Calculated properties

In experiments on O3SrZr (Pnma) at ambient pressure, the volume is 13.79 Å³/atom (diffraction). cubic O₃SrZr in Pm3̄m, cubic (pressure: 4.5 GPa) was studied in DFT-LDA, where its cell volume per atom equals 13.5 Å3/atom.

Within DFT-LDA, HgMgS₅Zn₃ in R3m, rhombohedral is found to have a cell volume per atom of 20.8 Å3/atom.

Pb₄S₂SeTe in Pm, monoclinic was studied in rev-vdW-DF2, where its cell volume per atom equals 29.7 Å3/atom.

MoN₂Zr in P3̄m1, trigonal was studied in DFT-LDA, where its cell volume per atom equals 10.7 Å3/atom.

AlCuPt in Fmmm, orthorhombic was studied in MACE-MPA-0 (machine-learned potential), where its cell volume per atom equals 16.1 Å3/atom.

Experimentally, SiO2 (P41212) has a volume of 14.27 Å³/atom (diffraction). Within PET-OMat-S+D3(BJ) (machine-learned potential), α-cristobalite SiO2 in P41212 is found to have a cell volume per atom of 13.9 Å3/atom.

Within PET-OMat-S (machine-learned potential), Al₂Li₃NiO₆ in C2/m, monoclinic is found to have a cell volume per atom of 8.4 Å3/atom.

Experimentally, PbTe (Fm-3m) has a volume of 33.36 Å³/atom (120 K, diffraction). rocksalt PbTe was studied in DFT (PBEsol), where its cell volume per atom equals 33.4 Å3/atom.

Within vdW-DF-cx, B₃FeN₄ in P6̄m2, hexagonal (pressure: 1 GPa) is found to have a cell volume per atom of 9.4 Å3/atom.

In the lab, unstrained O3Ti2 (R-3c) shows a volume of 10.53 Å³/atom (diffraction). alpha-O₃Ti₂ (uniaxial [0001] strain of +1.5%) was studied in GFN1-xTB (tight binding), where its cell volume per atom equals 9.5 Å3/atom.

As measured, unstrained CNNaO (R3m) has a volume of 13.93 Å³/atom (diffraction). CNNaO in R3m, rhombohedral (uniaxial [0001] strain of +1.6%) was studied in DFT (PBE), where its cell volume per atom equals 14.9 Å3/atom.

Within rVV10, NbReS₄ in P6̄m2, hexagonal is found to have a cell volume per atom of 19.2 Å3/atom.

Within PET-OMat-S (machine-learned potential), CuNi in P4/nmm, tetragonal is found to have a cell volume per atom of 11.2 Å3/atom.

Within r2SCAN meta-GGA, Ba2SnPbO6 in P4/mmm (at 8 GPa) is found to have a cell volume per atom of 14.2 Å3/atom.

In experiments on Li2S (Fm-3m), the volume is 15.62 Å³/atom (diffraction). Within r2SCAN meta-GGA, antifluorite Li₂S in Fm3̄m, cubic is found to have a cell volume per atom of 15.5 Å3/atom.

Within DFT (PBEsol), ordered AlSb₀.₂₅As₀.₇₅ in P4̄3m, cubic ((001)-plane biaxial strain: +1.5%) is found to have a cell volume per atom of 24.8 Å3/atom.

Measurements on unstrained CSi (24-layer polytype, R3m) find a volume of 10.37 Å³/atom (diffraction). Within DFT-LDA, 4H-CSi ((0001)-plane biaxial strain: -4.5%) is found to have a cell volume per atom of 9.3 Å3/atom.

Within GFN1-xTB (tight binding), CoNiSi₄ in P4/mmm, tetragonal ((001)-plane biaxial strain: -3%) is found to have a cell volume per atom of 14.2 Å3/atom.

CuPt-ordered GaAs₀.₅Sb₀.₅ ((112̄0)-plane biaxial strain: +1.6%) was studied in DFT (PBEsol), where its cell volume per atom equals 26.2 Å3/atom.

Experimentally, unstrained O2Ti (P21/c) has a volume of 8.68 Å³/atom (diffraction). Within PET-OMat-S (machine-learned potential), baddeleyite-type O₂Ti in P2₁/c, monoclinic ((010)-plane biaxial strain: -0.5%) is found to have a cell volume per atom of 9.9 Å3/atom.

In the lab, Cl2Zn (P21/c) shows a volume of 25.33 Å³/atom (diffraction). δ-Cl₂Zn was studied in DFT-LDA, where its cell volume per atom equals 22.1 Å3/atom.

LuNi₂Si₂ in I4/mmm, tetragonal was studied in PET-MAD-S 1.6 (machine-learned potential), where its cell volume per atom equals 14.2 Å3/atom.

Within GFN1-xTB (tight binding), CoNi₃Si₈ in Pm3̄m, cubic ((001)-plane biaxial strain: +1%) is found to have a cell volume per atom of 14.6 Å3/atom.

Within r2SCAN meta-GGA, C₃Ge₅Si₂ in Cm, monoclinic (pressure: 12 GPa) is found to have a cell volume per atom of 12.9 Å3/atom.

As measured, Al3Zr (I4/mmm) has a volume of 17.28 Å³/atom (diffraction). tetragonal Al₃Zr was studied in PET-MAD-S 1.6 (machine-learned potential), where its cell volume per atom equals 17.3 Å3/atom.

Within MACE-MPA-0 (machine-learned potential), HfZr2GeO8 in I-4 is found to have a cell volume per atom of 11.3 Å3/atom.

When S2Ti (P-3m1) is measured, the volume is 19.14 Å³/atom (diffraction). Within r2SCAN+rVV10, S₂Ti in P3̄m1, trigonal is found to have a cell volume per atom of 19.3 Å3/atom.

AgNi in P6̄m2, hexagonal was studied in EAM (force field), where its cell volume per atom equals 14.5 Å3/atom.

HfO₆Sn₂Ti in Pmm2, orthorhombic was studied in SevenNet-0 (machine-learned potential), where its cell volume per atom equals 14.0 Å3/atom.

ordered Mg₀.₂₅Zn₀.₇₅O in Amm2, orthorhombic ((010)-plane biaxial strain: -3.6%) was studied in rigid-ion Morse (force field), where its cell volume per atom equals 11.9 Å3/atom.

Within DFT (PBEsol), CdPb₅Te₆ in C2/m, monoclinic (uniaxial [100] strain of -2%) is found to have a cell volume per atom of 32.1 Å3/atom.

Within PET-OMAD-S (machine-learned potential), cubic AlP (uniaxial [110] strain of +1.6%) is found to have a cell volume per atom of 20.6 Å3/atom.